{"compound": "Ta₂Nb₃Pt", "space_group": "Cmmm", "method": "PBEsol", "remark": "without LO-TO splitting", "ω_max(Γ) [cm-1]": 222}
{"compound": "Be₄FeSi", "space_group": "F4̄3m", "method": "AM05", "atomic volume [A^3/atom]": 8.2}
{"compound": "C₅H₈F₄N₂O", "space_group": "C2/c", "system": "under an applied pressure of 1.5 GPa", "method": "HSE06+BSE", "Eb^exc of the direct-exciton ground state [eV]": 2.979, "lowest optically allowed excitonic transition energy [eV]": 3.475, "589 nm refractive index with excitonic contributions included": 1.652}
{"compound": "BaSnF6", "space_group": "Fm-3m", "system": "+1.6% biaxial strain in the (111) plane", "method": "PBEsol", "electron effective mass [m_0]": 0.73}
{"compound": "CoNiAgCu", "space_group": "Pmm2", "method": "r2SCAN+rVV10", "calculated band gap Eg [eV]": 0.00}
{"compound": "Fe₂Pt", "space_group": "Fd3̄m", "system": "ferromagnetic alignment", "method": "LDA+SOC", "net magnetization [μ_B/atom]": 1.56}
{"compound": "Pb4CdS2Se3", "space_group": "R-3m", "method": "PET-OMat-S (machine-learned potential)", "Hill-averaged shear modulus GH [GPa]": 18.61, "aggregate Young's modulus Y (VRH) [GPa]": 49.58, "elastic stiffness coefficient c11 [GPa]": 69.58, "elastic stiffness coefficient c12 [GPa]": 38.80, "elastic stiffness coefficient c13 [GPa]": 38.53, "elastic stiffness coefficient c33 [GPa]": 71.66}
{"compound": "Ni₂Te", "space_group": "Cmcm", "method": "HSE06", "calculated band gap Eg [eV]": 0.00}
{"compound": "C₁₀H₆Br₆N₂O₂", "space_group": "P1̄", "method": "HSE06+D3(BJ)", "calculated band gap Eg [eV]": 3.01}
{"compound": "Ag₄La₃SbO₄S₄", "space_group": "I4mm", "method": "MS2", "remark": "doubtful: it includes the strain energy of another functional's geometry", "E_f [eV/atom]": -1.75}
{"compound": "Sb₂AsS₂", "space_group": "C2/m", "system": "+3% (100) biaxial strain", "method": "r2SCAN", "calculated minimum direct band gap [eV]": 0.663}
{"compound": "Y₅As", "space_group": "R3̄m", "method": "SevenNet-l3i5 (machine-learned potential)", "frequency of the lowest Γ-point optical mode (negative values denote imaginary frequencies) [cm-1]": 38.08}
{"compound": "LaScAl2O6", "space_group": "P-3m1", "method": "HSE06", "E_f [eV/atom]": -3.27}
{"compound": "TaRhNi₄", "space_group": "F4̄3m", "method": "r2SCAN", "atomic volume [A^3/atom]": 11.9}
{"compound": "TiSn3SSe7", "space_group": "P3m1", "system": "at 4 GPa", "method": "r2SCAN+D3(BJ)", "atomic volume [A^3/atom]": 22.6}
{"compound": "Sr₃Ge₂O₇", "space_group": "I4/mmm", "method": "HSE06", "calculated minimum direct band gap [eV]": 3.887}
{"compound": "La₂CoSiGe", "space_group": "Cm", "system": "-1.6% [100] uniaxial strain", "method": "r2SCAN", "density of states within about 0.2 eV of the Fermi energy [states/eV per atom]": 0.746}
{"compound": "TlGaTe2", "space_group": "Ama2", "method": "HSE06", "calculated minimum direct band gap [eV]": 1.380, "hole effective mass (harmonic mean over directions) [m_0]": 0.781, "experiment": "TlGaTe2 (I4/mcm): hole mass 0.73 m_e (Hall effect analysis)"}
{"compound": "C₃H₁₂AlN", "space_group": "R3m", "system": "under an applied pressure of 3 GPa", "method": "PET-OMat-S+D3(BJ) (machine-learned potential)", "atomic volume [A^3/atom]": 7.7}
{"compound": "LuWO₄", "space_group": "Cmmm", "method": "PET-OMAD-S (machine-learned potential)", "remark": "doubtful: it relaxed to a cell whose proportions differ from the given one's by over 8%", "Hill-averaged shear modulus GH [GPa]": 54.70, "aggregate Young's modulus Y (VRH) [GPa]": 148.1, "Poisson's ratio νH in the Hill approximation": 0.354, "longitudinal sound velocity vl (polycrystalline) [km s⁻¹]": 5.109, "transverse acoustic velocity vT in polycrystalline form [km s⁻¹]": 2.430, "θD from elastic constants [K]": 349.5}
{"compound": "WPd₄", "space_group": "I4/m", "system": "keeping the WNi₄ lattice", "method": "HISS", "density of states within about 0.2 eV of the Fermi energy [states/eV per atom]": 0.457}
{"compound": "CaInI₃", "space_group": "R3m", "method": "PBEsol", "calculated minimum direct band gap [eV]": 3.408}
{"compound": "Hf4ZrRh", "space_group": "P4/mmm", "system": "+1% uniaxial strain along [001]", "method": "r2SCAN", "density of states within about 0.2 eV of the Fermi energy [states/eV per atom]": 0.921, "total energy per atom referenced to zero strain [meV atom⁻¹]": 0.354, "σ (uniaxial, tension positive) [GPa]": 0.786}
{"compound": "V2Al", "space_group": "I4/mmm", "method": "HSE06", "remark": "without LO-TO splitting", "ω_max(Γ) [cm-1]": 355}